Q: What does LAK give for AlCu (P4/nmm) (remark: doubtful: it includes the strain energy of another functional's geometry)?
A: The E<sub>form</sub> is -0.13 eV atom⁻¹.
Experiment gives AlCu (η2, C2/m) a formation enthalpy of -39.9 kJ/mol, or -0.207 eV/atom.

Q: What does PBEsol on HSE06 bands+SOC give for strontium nitride hydride (R-3m) ([11-20] axis strained uniaxially by -1.2%)?
A: The electron mobility (directional average, 300 K) is 68.21 cm2/V·s, the electron mobility along the stress direction at 300 K is 59.60 cm2/V·s and the electron mobility μ<sub>e</sub> at 300 K averaged over directions normal to the stress axis is 72.52 cm2/V·s.

Q: What does DFT-PBEsol give for VZrTi2N4 (P4/mmm)?
A: The calculated E<sub>g</sub> is 0.00 eV.

Task: estimate the DFT-PBE result for F<sub>3</sub>HNa<sub>4</sub> (Pm-3m).
Answer: mixing enthalpy with respect to Fm-3m NaF and Fm-3m NaH 2.648 meV atom⁻¹

Task: estimate the DFT (LDA) result for AlB<sub>2</sub>N<sub>3</sub> (I-4m2) (+0.5% (100) biaxial strain).
Answer: electron band mass 0.43 mₑ

Q: What does PBE0 give for ordered AlAs<sub>0.5</sub>P<sub>0.5</sub> (P-4m2) (remark: doubtful: it includes the strain energy of another functional's geometry)?
A: The mixing enthalpy with respect to F-43m AlAs and F-43m AlP is 8.515 meV atom⁻¹.

Task: estimate the DFT-PBEsol result for AlAs<sub>2</sub>Ga<sub>2</sub>Sb (I-4m2).
Answer: second-order elastic constant C<sub>33</sub> 95.08 GPa, second-order elastic constant C<sub>44</sub> 46.41 GPa, isotropic Poisson ratio (VRH) 0.256, H<sub>V</sub> (empirical estimate) 5.558 GPa, aggregate compressional wave velocity V<sub>P</sub> 4.779 km/s and polycrystalline transverse sound velocity 2.736 km/s

Q: What does DFT-PBEsol give for Li<sub>7</sub>Mg (P-6m2)?
A: The electronic density of states near the Fermi level (within about 0.4 eV) is 0.457 states/eV per atom, the largest normal-mode wavenumber at the simulation cell's Brillouin-zone center is 321.3 1/cm and the mixing energy relative to Mg and Li in the P63/mmc structure is -15.51 meV atom⁻¹.

Task: estimate the DFT-PBEsol result for A15 InNb<sub>3</sub>.
Answer: cell volume per atom 18.2 Å³/atom
In experiments on it, the volume is 18.64 Å³/atom (diffraction).

Task: estimate the SCAN result for BNbV (P3m1) (fixed NbVC cell).
Answer: electronic density of states near the Fermi level (within about 0.2 eV) 0.610 states/eV per atom and Fermi-surface average of v<sub>F</sub> 3.936 10⁵ m/s

Task: estimate the DFT-PBEsol result for ordered W<sub>0.625</sub>Mo<sub>0.375</sub> (R32).
Answer: cell volume per atom 15.8 Å³/atom

Task: estimate the DFT-PBEsol result for ordered Mg<sub>0.5</sub>Zn<sub>0.5</sub>O (P-4m2) (+0.8% (100) biaxial strain).
Answer: bulk modulus B 128 GPa